Simulation summary

Crystal	Space group	Case	observed	Theory	Remark	Result
YPd2Si2	#139	-	-	DFT-PBE	doubtful: it includes the strain energy of another functional's geometry	ΔH_f -0.93 eV/atom
HfO2	P-3m1	-	HfO2 (P21/c): volume 11.53 Å³/atom (diffraction)	DFT (LDA)	-	atomic volume 13.4 Å^3/atom
Zr3Ge3N8	#5	(100) biaxial strain, ε = -0.5%	-	DFT (LDA)	-	hole eff. mass (directional harmonic avg.) 1.011 m₀
Pt2AuAg	#10	+3.6% [010]/[001] shear strain	-	EAM (force field)	-	strain energy 3.316 meV/atom; shear stress τ 1.887 GPa
ZrSiO4	#65	-	-	GW (G₀W₀@LDA)	-	theoretical lowest direct bandgap 3.390 eV
anti-NiAs-type NbN	-	(0001) biaxial strain, ε = +1%	-	DFT-PBE	-	DOS within ~0.2 eV of E_F 0.218 states/eV per atom; average Fermi velocity 4.521 10⁵ m/s; strain energy 4.681 meV/atom; half-trace of the in-plane stress tensor (compression negative) 6.710 GPa
ordered LiCl0.75Br0.25	#12	(010) biaxial strain, ε = -1.2%	-	DFT-r2SCAN	-	electron effective mass m* 0.46 m₀
MgZn2Se3	#156	-	-	DFT-PBEsol	-	hole eff. mass (directional harmonic avg.) 0.324 m₀
Sb2Se2Te	-	2D sheet, +1.5% equibiaxial in-plane strain	-	PET-OMAD-S (machine-learned potential)	-	strain energy 2.541 meV/atom; average in-plane stress (tensile positive) 0.918 N/m
LiTa3O8	#59	-	LiTa3O8 (C2/c): volume 11.41 Å³/atom (diffraction)	SevenNet-l3i5 (machine-learned potential)	-	atomic volume 13.8 Å^3/atom
alpha-LiAlO2	#166	(0001) biaxial strain, ε = +0.5%	unstrained LiAlO2 (P41212): volume 10.43 Å³/atom (345 K, diffraction)	PET-OMat-S (machine-learned potential)	-	atomic volume 8.3 Å^3/atom
FeCo2Pt	#10	-	-	optB86b-vdW	-	net spin moment 1.60 μB/atom
half-Heusler NiFeSb	-	-	-	AM05	not the ground state	atomic volume 15.9 Å^3/atom
ZnSiP2	#122	cell parameters taken from ZnGeP2	unstrained ZnSiP2 (I-42d): Debye temperature 445.2 K (calorimetric, extrapolated to 0 K)	CHGNet 0.3.0 (machine-learned potential)	-	elastic stiffness coefficient c44 11.59 GPa; ν_H 0.374; longitudinal acoustic velocity (polycrystalline average) 4.054 km/s; S-wave velocity of the polycrystalline material 1.818 km/s; elastic Debye temperature θ_D 222.5 K
LaScB2S6	#148	-	-	revTPSS	-	hole eff. mass (directional harmonic avg.) 0.697 m₀
PtRuNi2Si4	#6	+1.6% biaxial strain in (001), no Poisson relaxation	-	DFT-r2SCAN	-	DOS within ~0.2 eV of E_F 0.296 states/eV per atom; strain energy 8.594 meV/atom; half-trace of the in-plane stress tensor (compression negative) 6.407 GPa
NiCu	Pm-3m	-	-	MACE-MPA-0 (machine-learned potential)	-	energy per atom referenced to the CuPt-type structure 75.82 meV/atom
LiLa2FeO6	#148	(0001) biaxial strain, ε = -2.4%	-	DFT-r2SCAN	-	atomic volume 10.9 Å^3/atom
Fe2NiV6O18	#2	-	-	PBE+U	-	lattice parameter a 4.911 Å; b 7.346 Å; c lattice constant 9.061 Å
YBi2O4Cl	#123	(110) biaxial strain, ε = +1.5%	-	PBE0@PBE	-	theoretical lowest direct bandgap 3.494 eV
ordered Sn0.5Ge0.5	#194	-	-	GFN1-xTB (tight binding)	doubtful: it relaxed to a cell whose proportions differ from the given one's by over 8%	atomic volume 21.5 Å^3/atom
LaYO3	#156	-	-	PBE0	-	theoretical band-gap energy 6.37 eV
ZrSe2	-	sheet, +2.4% uniaxial strain along a shortest lattice vector	-	DFT-PBEsol	-	EA 5.18 eV
ReFe3Ge8	#21	-	-	optB88-vdW	-	net spin moment 0.32 μB/atom